DFT results

Task: estimate the DFT (LDA) result for Rh₂PtNi intermetallic (P3m1) (remark: doubtful: it includes the strain energy of another functional's geometry).
Answer: heat of formation 0.07 eV atom⁻¹

Task: estimate the PET-OMat-S (machine-learned potential) result for SnSiC₂ (R3m) (on the lattice of PbSiC2) (remark: without LO-TO splitting).
Answer: maximum zone-center phonon frequency (no LO-TO splitting) 699 1/cm

Q: What does DFT-r2SCAN give for Cu2SnS3 (Cm)?
A: The average volume per atom is 20.1 Å^3/atom.
In the lab, Cu2SnS3 (Cc) shows a volume of 20.06 Å³/atom (293 K, diffraction).

Q: What does TPSS give for Pd₅NiGe₃ (palladium nickel germanide) (Amm2)?
A: The mean density of states in a window of roughly ±0.2 eV centred on E_F is 0.238 states/eV per atom.

Q: What does DFT-r2SCAN give for TcO₂ (technetium oxide) (I4₁/amd)?
A: The mean density of states in a window of roughly ±0.2 eV centred on E_F is 0.755 states/eV per atom.

Task: estimate the DFT-PBEsol result for Zr₃Si₂O₁₀ (C2/m).
Answer: calculated band gap 2.69 eV

Q: What does PBE+D3(BJ) give for Bi3SbTe6 (Pm) (+1.5% biaxial strain in the (001) plane) (remark: doubtful: the gap is so narrow that the bands may be crossed or inverted)?
A: The calculated minimum vertical band gap is 0.111 eV.

Q: What does GW (G₀W₀@PBE) give for rutile GeO₂ (+4.5% shear strain between [100] and [001])?
A: The calculated band gap is 3.04 eV.
In the lab, unstrained GeO2 (rutile, P42/mnm) shows a band gap of 4.68 eV.

Q: What does DFT-r2SCAN give for cubic perovskite PbSnO₃?
A: The density ρ is 9.171 g/cm^3, the mean nearest-neighbour distance is 2.207 Å, the cell parameter a is 4.076 Å and the Sn-site bond length averaged over the 6 nearest neighbours is 2.038 Å.
In the lab, PbSnO3 (phase not stated) shows a density of 8.1 g/cm³.

Task: estimate the PBE+D3(BJ) result for In₄TeSeS₂ (P3m1) (+3% biaxial strain in the (0001) plane).
Answer: strain perpendicular to the (0001) plane -2.681 %

Task: estimate the HSE06@PBE result for GeSi₃O₈ (P3).
Answer: calculated band gap 6.63 eV

Task: estimate the DFT-r2SCAN result for InAlSb2 (P3m1) (+1% uniaxial strain along [11-20]).
Answer: cell parameter a 4.486 Å, unit-cell edge length c 7.391 Å, density ρ 4.934 g/cm^3, mean nearest-neighbour distance 2.720 Å, shortest In–neighbor distance in the first coordination shell 2.795 Å and longest In–X distance (X = first-shell neighbor) 2.841 Å

Q: What does DFT-PBE give for Sn₆GeSi₉ (R3m) (-1% uniaxial strain along [11-20])?
A: The calculated band gap is 0.00 eV.

Task: estimate the DFT-r2SCAN result for a 2D sheet of SnSe₂ (tin selenide) (remark: without LO-TO splitting).
Answer: maximum zone-center phonon frequency (no LO-TO splitting) 260 1/cm

Q: What does rev-vdW-DF2 give for MnNi₂SnS₆ (manganese nickel tin sulfide) (Cm) (-1.5% biaxial strain in the (001) plane)?
A: The cell parameter a is 6.105 Å, the unit cell dimension b is 10.43 Å, the unit-cell edge length c is 5.859 Å, the density ρ is 4.811 g/cm^3, the mean nearest-neighbour distance is 2.201 Å and the shortest S–neighbor distance in the first coordination shell is 2.068 Å.

Task: estimate the DFT-PBE result for InGa2P3 (P3m1) (-3.6% biaxial strain in the (11-20) plane).
Answer: strain perpendicular to the (112̄0) plane 2.439 %